optPBE-vdW predicts that Sn$_2$PbSe$_3$ (space group Immm) (+0.75% biaxial strain in the (001) plane) has an energy relative to the unstrained cell of 0.789 meV/atom and a mean in-plane stress, positive in tension of 0.577 GPa. MACE-MPA-0 (machine-learned potential) gives Au$_3$Y$_2$Si (space group Pmm2) (+1% biaxial strain in the (100) plane) a volume of 21 Å³ per atom. DD-r²SCANH predicts that RuO$_4$ (space group C2/c) (+1% biaxial strain in the (001) plane) has a calculated band gap of 4.7 eV. HSE06 gives FeMoV$_2$ (space group Fm$\bar{3}$m) (remark: without LO-TO splitting) a top optical phonon of 288 cm⁻¹. rVV10+SOC gives VPt2SSe5 (space group P3m1) a net moment of 0.1 μB per atom. MACE-MPA-0 (machine-learned potential) gives CoCu3In4 (space group P4/mmm) (remark: doubtful: it relaxed to a cell whose proportions differ from the given one's by over 8%) a lowest optical phonon at the zone centre (negative if imaginary) of 38.42 cm⁻¹. LDA predicts that C34H28N4 (space group C2/m) (at 3 GPa) has a calculated smallest direct gap of 0.833 eV. r²SCAN+D3(BJ) gives GaBiO$_3$ (space group P4mm) an energy of formation of -1.7 eV per atom. HSE06+D3 predicts that C$_8$H$_2$I$_4$O$_4$ (space group C2/m) (at 4.5 GPa) has a lattice constant a of 7.525 Å, a lattice constant b of 11.53 Å, a lattice constant c of 6.315 Å, a density of 4.070 g/cm³, a mean distance to the nearest neighbour of 1.414 Å and a mean distance from the I site to its first shell of neighbours of 2.049 Å. r2SCAN gives Sn$_3$Rh$_5$ (space group Cmmm) a longest distance from Rh to its first shell of neighbours of 3.175 Å. PBEsol+DMFT predicts that Fe3Sn2 (space group R-3m) (at 6 GPa) has a largest lasting moment of a d shell in the paramagnet of 1.348 μB, a largest instantaneous moment of a d shell of 2.095 μB and a mass enhancement of the quasiparticles of 3.277. PET-OMAD-S (machine-learned potential) gives AlScCu$_2$Se$_4$ (space group Aem2) a volume of 22 Å³ per atom. r2SCAN gives In$_2$Ni$_4$Au$_3$ (space group C2/m) (+1% biaxial strain in the (001) plane) a lattice constant a of 8.106 Å, a lattice constant b of 4.144 Å, a lattice constant c of 8.124 Å, a density of 13.02 g/cm³, a mean distance to the nearest neighbour of 2.638 Å and a shortest distance from In to its first shell of neighbours of 2.615 Å. LDA predicts that dry ice (CO$_2$) (+3% uniaxial strain along [110]) has a hole mass (harmonic mean over directions) of 5.069 m_e. HSE06 predicts that BiP (space group R-3m) (at 0.5 GPa) (remark: doubtful: it includes the strain energy of another functional's geometry) has an enthalpy relative to the C2/m structure of 128.1 meV/atom. vdW-DF-cx predicts that VNb$_6$ (space group R$\bar{3}$) has a density of states within about 0.2 eV of the Fermi level of 1.508 states/eV per atom. DD-RSH-CAM gives alpha-N (space group Pa$\bar{3}$) a calculated smallest direct gap of 15.15 eV. When N2 (Pa-3) is measured, the optical gap is 8.5 eV (film, 6 K, VUV absorption). vdW-DF3-opt1 gives ordered Sc$_3$Sb$_2$Se$_{0.5}$S$_{0.5}$ (space group C2) a density of states within about 0.4 eV of the Fermi level of 0.430 states/eV per atom. r²SCAN+rVV10 gives BiAgSrBa (space group F$\bar{4}$3m) a volume of 34 Å³ per atom. PBEsol gives MnCo2Pt8 (space group C2/m) (-3% biaxial strain in the (100) plane) a longest distance from Mn to its first shell of neighbours of 2.784 Å and a strain normal to the (100) plane of 3.694 %. MACE-MPA-0 (machine-learned potential) gives NiMn$_7$ (space group I4/mmm) (remark: not the ground state; without LO-TO splitting) a top optical phonon of 230 cm⁻¹. SevenNet-0 (machine-learned potential) gives BeNaAs (space group P4/nmm) a lowest optical phonon at the zone centre (negative if imaginary) of 97.69 cm⁻¹. rVV10 gives C$_6$H$_4$ClN$_3$ (space group P$\bar{1}$) (at 1.5 GPa) a mean electron mass of 3.24 electron masses. PET-OMAD-S (machine-learned potential) predicts that CaSnSb2 (space group I-42d) has a lowest optical phonon at the zone centre (negative if imaginary) of 42.93 cm⁻¹.